Calculated properties

Compound	Space group	Case	Functional	Theoretical band gap [eV]	measured
In2Ga2AlSb5	R3m	-	GGA-PBE	0.00	-
NaS	Fm-3m	-	r2SCAN meta-GGA	0.00	-
CaSnZr2Se6	P4/mmm	-	DFT-LDA	0.00	-
CdHgSSe	R3m	uniaxial [0001] strain of +0.8%	HSEsol	0.65	-
PtSe2	-	two-dimensional crystal, uniaxial ΔL/L_0 = -0.5% along the in-plane direction orthogonal to a shortest lattice vector	HSEsol	1.88	-
PtS2	-	two-dimensional crystal	r2SCAN+SOC	2.01	-
Mg3Zn5S4Se4	Pm	-	GGA-PBEsol	1.79	-
MoCu5	Cm	in the unit cell of MoRu5	DFT-LDA	0.00	-
GaS	-	two-dimensional crystal, in the unit cell of GaSe	GGA-PBE	1.28	-
MnZrO3	R-3	-	GGA-PBEsol	1.89	-
anti-Ruddlesden-Popper Sr4Sb2O	-	-	HSE06@PBE	1.69	-
W4SeTe7	P3m1	-	r2SCAN meta-GGA	0.69	-
K2Se	Fm-3m	on the lattice of K2Te	HSE06@PBE	2.49	-
PdCu5	C2/m	+1.6% equibiaxial strain in (010)	PBE+SOC	0.00	-
InS	-	two-dimensional crystal, uniaxial ΔL/L_0 = +0.8% along the in-plane direction orthogonal to a shortest lattice vector	GGA-PBE	1.91	-
LaScO3	P3m1	under 4 GPa	HSE06 hybrid DFT	5.14	LaScO3 (Pnma) at ambient pressure: band gap 6.0 eV (onset of optical conductivity)